Computed values

[r²SCAN+rVV10] Na2BaS4 (space group No. 140): calculated EP at the smallest direct gap = 0.08 eV
[DD-r²SCANH with spin-orbit coupling] LiMgGeSi2N5 (space group No. 4): Eg^dir − Eg (DD-r2SCANH) = 0.26 eV
[r2SCAN] Zn2HfMo4N8 (space group No. 10): heat of formation = -0.73 eV/atom
[r²SCAN+U] CrIr2V3O12 (space group No. 44), temperature: 300, grain: 50 (remark: without scattering by spins): lattice thermal conductivity along the most conductive direction at 300 K (BTE, r2SCAN+U) = 19.41 W/m·K, orientation-averaged κph at 300 K with all elements monoisotopic (Boltzmann transport, r2SCAN with a Hubbard U correction) = 16.49 W/m·K, r2SCAN+U phonon thermal conductivity in the a direction at 300 K from Boltzmann transport theory = 14.63 W/m·K, r2SCAN+U phonon thermal conductivity in the b direction at 300 K from the Boltzmann transport equation = 19.41 W/m·K, phonon thermal conductivity in the c direction at 300 K from the BTE with r2SCAN+U force constants = 15.32 W/m·K
[r2SCAN] LaZnSi (space group P-6m2): magnetic moment per atom = 0.00 μB/atom
[r²SCAN, from the optical spectrum] Lu3AsSeS (space group Imm2), wavelength: 633, thickness: 10: free-carrier plasma frequency ωp = 5.37 eV
[r2SCAN] Ti3Ru3AsP2 (space group P3): G-modulus = 96 GPa, Young's modulus E = 251 GPa
[PBEsol] NaLa3RuO6 (space group No. 167): volume = 13.3 Å³ per atom
[r2SCAN] CuTa3O8 (space group No. 189): heat of formation = -2.68 eV/atom
[r²SCAN+rVV10] LaTh3Te4 (space group No. 123): highest Γ-point phonon frequency without LO–TO splitting = 127 1/cm, lowest optical phonon frequency = 44 1/cm, frequency of La vibrating in phase with its periodic images = 89 1/cm
[r2SCAN] Cs3Bi2NbV2O12 (space group No. 15): incompressibility = 34 GPa
[r2SCAN] PtN2 (space group No. 205): incompressibility = 321 GPa [measured: bulk modulus 354 GPa (X-ray equation of state)]
[r2SCAN] Mg2BeN2 (space group R-3m): G-modulus = 48 GPa, Young's modulus E = 125 GPa
[r2SCAN] Fe2Pd(110) surface (space group No. 139): E_vac − EF = 4.51 eV
[derived from AMSET without the carriers' screening of phonons (r²SCAN's bands fitted to HSE06's, with spin-orbit coupling), and from the phonons' Boltzmann equation (r²SCAN)] ZnSb2 (space group P41212), temperature: 300: dimensionless figure of merit at 600 K, optimized over hole concentration, with the phonon thermal conductivity scaled from 300 K = 0.39
[r2SCAN] Co3Sn2Ge (space group No. 191): incompressibility = 117 GPa